DFT-r2SCAN run on cubic pyrochlore Y₂Ge₂O₇ finished: volume = 11.1 Å³ per atom; vs measured: Y2Ge2O7 (P41212): volume = 13.02 Å³/atom (diffraction)
r2SCANh run on YAl₇Te₁₆O₄₄ (space group P1) finished: volume = 14.8 Å³ per atom
DFT-r2SCAN run on HoNi5Si2 (space group Immm) finished: volume = 13.0 Å³ per atom
DFT-r2SCAN run on intermetallic Re₂Fe₇ (space group P3̄m1) finished: volume = 12.2 Å³ per atom